Calculated properties

According to DFT (PBEsol), MgO2Sr in Pnma, #62 has a ΔH_f of -2.75 eV/atom.
According to MACE-MPA-0 (machine-learned potential), GeSi in P2_1/m, #11 (+1% biaxial strain in the (001) plane) has a strain energy E_s of 2.189 meV/atom and an average in-plane normal stress (+ tensile, − compressive) of 1.592 GPa.
According to DFT (PBEsol), 4H-SiC in P63mc (started as P63mc) has a structural energy difference relative to the R3m form of -0.35 meV/atom.
At the DFT (PBE) level, Cu3Rh in Cmmm, #65 (-1.5% biaxial strain in the (001) plane) shows a calculated energy gap of 0.00 eV.
According to SevenNet-0 (machine-learned potential), AlGaInScSe6 in Cm, #8 has a ΔH_f of -0.82 eV/atom.
At the r2SCAN+rVV10 level, CoCu5Sn6 in P-3m1, #164 (-1% uniaxial strain along [1-100]) shows a density of states N(E) averaged over approximately E_F ± 0.4 eV of 0.419 states/eV per atom.
At the SevenNet-0 (machine-learned potential) level, AsCuF4 in R-3m, #166 shows a V/N of 12.5 Å³ per atom.
At the DFT (PBE) level, rock-salt lithium chloride (+2% biaxial strain in the (111) plane) shows a V/N of 17.7 Å³ per atom. In the lab, unstrained LiCl (Fm-3m) shows a volume of 17.00 Å³/atom (diffraction).
According to DFT (PBE), CoMgO2 in Cm, #8 (+0.5% biaxial strain in the (100) plane) has a V/N of 12.0 Å³ per atom.
At the PBE+D3(BJ) level, MoSTe in R3m, #160 shows an elastic stiffness constant C33 of 68.70 GPa, an elastic stiffness constant C44 of 23.66 GPa and a ν (Hill average) of 0.223.
According to DFT (r2SCAN), GaNi2PTi2 in R3m, #160 has a conduction-band effective mass of 1.01 m₀.
At the DFT (r2SCAN) level, FeCoNi in P3m1 (-3% uniaxial strain along [0001]) shows a net magnetization of 1.72 Bohr magnetons per atom. In experiments on unstrained Fe0.3333Co0.3333Ni0.3333 (alloy, Fm-3m), the saturation moment per atom is 1.7 μB (5 K, SQUID magnetometry).